Task: estimate the r2SCAN meta-GGA result for YInCu2Te4 (space group P2/m) (remark: doubtful: the gap is so narrow that the bands may be crossed or inverted).
Answer: calculated E_gap 0.14 eV

Q: What does r2SCAN meta-GGA give for Ba2HfZrF12 (space group C222) (+1.5% biaxial strain in the (100) plane, other dimensions held)?
A: The calculated E_gap is 7.10 eV.

Task: estimate the HSEsol result for LaSc3O6 (space group Imm2).
Answer: calculated E_gap 5.21 eV

Q: What does HSE06 hybrid DFT give for PbFCl-type LaSF?
A: The calculated E_gap is 2.32 eV.
Measurements on it find an optical gap of 2.8 eV (at an unstated temperature).

Task: estimate the HSE06+D3(BJ) result for NbMoSe4 (space group P-3m1) (+1.5% uniaxial strain along [11-20]).
Answer: calculated E_gap 0.00 eV

Q: What does HSE06 hybrid DFT give for AlAsS₂ (space group P2/c) (1.5 GPa)?
A: The calculated E_gap is 0.00 eV.

Q: What does SG4 give for NiPtBi3 (space group P21/m) (-1.5% uniaxial strain along [001])?
A: The calculated E_gap is 0.00 eV.

Task: estimate the r2SCAN meta-GGA result for CaBi₂HfO₆ (space group P6̄m2).
Answer: calculated E_gap 0.98 eV

Task: estimate the r2SCAN meta-GGA result for PtS (space group P63mc).
Answer: calculated E_gap 0.00 eV
In experiments on PtS (P42/mmc), the optical gap is 0.8 eV (298 K).

Q: What does HSE06 hybrid DFT give for Nb2NiAl3 (space group R-3m)?
A: The calculated E_gap is 0.00 eV.

Q: What does r2SCAN+rVV10 give for body-centered cubic Sr ((111) biaxial strain, ε = +0.75%)?
A: The calculated E_gap is 0.00 eV.
Experiment gives unstrained Sr (fcc, Fm-3m) a band gap of 0 eV (a metal, no gap).

Task: estimate the WC result for AgBiSiSe₄ (space group I4̄).
Answer: calculated E_gap 0.55 eV